Computed values

Crystal; Space group; expt.; Functional; B_0 [GPa]
monoclinic FePtMn3Ni3; Pm, No. 6; -; PET-OMat-S (machine-learned potential); 130
tetragonal ZrTiAg; I4mm, No. 107; -; GGA-PBEsol; 118
rhombohedral Fe4CoAl2; R-3m, No. 166; -; SevenNet-0 (machine-learned potential); 147
hexagonal La2RhPtP2; P-6m2, No. 187; -; SevenNet-l3i5 (machine-learned potential); 113
trigonal TiNbMo; P3m1, No. 156; -; PET-OMAD-S (machine-learned potential); 162
orthorhombic BaZnInGa2; Imm2, No. 44; -; PET-OMAD-S (machine-learned potential); 47
rhombohedral BaSrLa2CoTe2O12; R3, No. 146; -; GGA-PBEsol; 109
orthorhombic Zr8Zn2CdInC4; Imm2, No. 44; -; SevenNet-l3i5 (machine-learned potential); 109
La2Lu2Te2SeS; P2/m; -; HSE; 70
Lu8O8H5F3; R3m; -; SevenNet-l3i5 (machine-learned potential); 129
orthorhombic PdAu5Cu4; Cmmm, No. 65; -; GGA-PBEsol; 175
hexagonal MnCuGa; P63/mmc, No. 194; -; GGA-PBEsol; 133
tetragonal Mg2CuInS4; I-42m, No. 121; -; GGA-PBEsol; 66
monoclinic LuScCl4Br2; C2, No. 5; -; r²SCAN+D3(BJ); 16
hexagonal Hf3ZrIn3; P63/m, No. 176; -; GGA-PBEsol; 105
orthorhombic Zr5FePt2; Pbam, No. 55; -; PET-OMat-S (machine-learned potential); 123
triclinic Pt2Au2Cu3; P-1, No. 2; -; MACE-MPA-0 (machine-learned potential); 159
body-centered cubic vanadium; -; bulk modulus 157 GPa (adiabatic); PET-OMat-S (machine-learned potential); 166
orthorhombic Pd3Sb2; Ibam, No. 72; -; GGA-PBEsol; 127
monoclinic In2Ga4Te5Se; Cm, No. 8; -; rVV10; 24
delafossite silver indium oxide; -; -; GGA-PBEsol; 124
cubic Mn3Ge; Pm-3n, No. 223; Mn3Ge (hexagonal, P63/mmc): bulk modulus 66 GPa (resonant ultrasound spectroscopy); GGA-PBEsol; 242
CoNi2; P-3m1; -; EAM (force field); 179
rhombohedral ScVO3; R3c, No. 161; -; PET-OMat-S (machine-learned potential); 186